Compound  Symmetry  Case  expt.  Method  Remark  Result
MgZr3  #123  hafnium at the zirconium position (next to 12 Zr), 1 out of 27  -  SOGGA  -  density of states within about 0.4 eV of the Fermi level 0.984 states/eV per atom
FeCo4Pd3Pt3Cu  #6  -  -  MACE-MPA-0 (machine-learned potential)  -  transverse speed of sound in a polycrystal 2.594 km/s; elastic Debye temperature 361.4 K
Hf3AlC2 MAX phase  P63/mmc  neutral C vacancy, 36-atom cell, from the pure elements  -  PET-MAD-S 1.6 (machine-learned potential)  -  defect formation energy 2.93 eV
LaPd8In2  #2  (010) face, d_slab = 18.5 Å  -  DFT-HSE06  -  work function 4.49 eV
Pb3Sn3SSe5  #156  -  -  HISS  -  calculated widest gap near the Fermi level 0.484 eV; calculated gap between filled and empty levels 0.484 eV
NaCl-type thorium nitride  -  -  a = 5.159 Å (NaCl type, 298 K, melted, up to 1.2% oxygen impurity, Debye-Scherrer X-ray diffraction), density 11.9 g/cm³  DFT-r2SCAN  -  lattice constant a 5.169 Å; density 11.83 g/cm³; mean distance to the nearest neighbour 2.584 Å; shortest distance between two atoms 2.584 Å
YAgS2  #10  cadmium at the silver position, 1 out of 8  -  MACE-MPA-0 (machine-learned potential)  -  substitution energy -0.03 eV
face-centered cubic platinum  -  (311) face, d_slab = 7.1 Å  -  DFT (LDA)  -  density of states within about 0.2 eV of the Fermi level 1.719 states/eV per atom
CuF3 (copper trifluoride)  #204  cadmium at the copper position, 1 out of 8  -  BEEF-vdW  -  substitution energy -1.20 eV
MnCoPt2Ni2  #10  -  -  DFT-PBEsol  -  density of states within about 0.2 eV of the Fermi level 1.215 states/eV per atom; spin polarisation near the Fermi level -1.42 %; largest spin moment on one atom 3.205 μB
Ni2AgSi  -  film with its surfaces parallel to the (110) planes, thickness ≈ 8 Å, indices referred to the ordered cell, Zn substituted for the outermost Ag  -  SOGGA  -  density of states within about 0.2 eV of the Fermi level 0.476 states/eV per atom
MgAu4CuAl2  #166  neutral magnesium monovacancy, periodic cell with 32 atoms  -  DFT-r2SCAN  -  mean outward shift of the defect site's first shell of neighbours -0.129 Å; largest shift of a host atom 0.151 Å
Rb2HOBr  #11  (010) face, d_slab = 11.0 Å  -  HISS  -  calculated band gap 5.05 eV
Hf3TiS5Se3  Cm  -  -  HSEsol  -  calculated band gap 1.06 eV
Hf2PdH2  #139  neutral hydrogen monovacancy, 25-atom supercell, elemental reference states  -  PET-MAD-S 1.6 (machine-learned potential)  -  defect formation energy 0.54 eV
In2AlSb3  Pmmn  (100) surface, 5.0 Å film  -  PET-MAD-S 1.6 (machine-learned potential)  -  surface energy 0.30 J/m²
Sr2Pd4Zn5  Fmmm  Cd substituting for Zn (site 3 of 3), 1 in 15  -  PET-OMat-S (machine-learned potential)  -  substitution energy 0.36 eV
TiCu2Ga  Fm-3m  -  -  DFT-r2SCAN  -  lattice constant a 5.963 Å; density 7.666 g/cm³; mean distance to the nearest neighbour 2.582 Å; shortest distance between two atoms 2.582 Å
tetragonal yttrium orthoniobate  -  -  YNbO4 (C2/c): volume 12.22 Å³/atom (diffraction)  DFT-r2SCAN  -  volume 12.4 Å³ per atom
CaMg6ZnO8  P4/mmm  neutral O vacancy (next to 2 Ca, 2 Mg and 2 Zn), 32-atom cell, from the pure elements  -  DFT-r2SCAN  -  defect formation energy 5.80 eV
TiVInC  #164  -  -  DFT-HSE06  -  density of states within about 0.4 eV of the Fermi level 0.398 states/eV per atom
Sc6PtSe2  #189  (10-10) face, d_slab = 6.5 Å  -  optB88-vdW  -  work function 3.25 eV
SrPdCuGe2  #119  zinc at the germanium position, 1 out of 10  -  DFT-PBEsol  -  density of states within about 0.4 eV of the Fermi level 0.454 states/eV per atom
Mg5AgZn2  #69  -  -  DFT-PBEsol  -  density of states within about 0.4 eV of the Fermi level 0.324 states/eV per atom
Ra2TeH2  #139  (101) face, d_slab = 12.7 Å  -  DFT-PBEsol  -  ionization potential 2.66 eV
MgSc2HfN4  #10  neutral magnesium monovacancy, periodic cell with 32 atoms  -  DFT-PBEsol  -  density of states within about 0.4 eV of the Fermi level 0.278 states/eV per atom
Ag4Cu  #129  (100) face, d_slab = 11.4 Å  -  DFT-r2SCAN  -  work function 4.19 eV
Cu2CdGeS3Te  #8  (010) face, d_slab = 15.8 Å  -  WC  doubtful: it includes the strain energy of another functional's geometry  surface energy 0.48 J/m²
HfWC  #157  neutral tungsten on the hafnium site, 27-atom supercell, elemental reference states  -  DFT-PBEsol  -  defect formation energy 0.74 eV
HgGa2Se2  #12  (010) face, d_slab = 7.5 Å  -  DFT-PBEsol  doubtful  calculated band gap 0.76 eV
Cs2IrCl4Br2  #139  -  -  DFT (LDA)  -  density of states within about 0.4 eV of the Fermi level 0.806 states/eV per atom; spin polarisation near the Fermi level -9.38 %; largest spin moment on one atom 0.301 μB
SrLaO4  #12  -  -  DFT-PBEsol  -  bulk modulus 76 GPa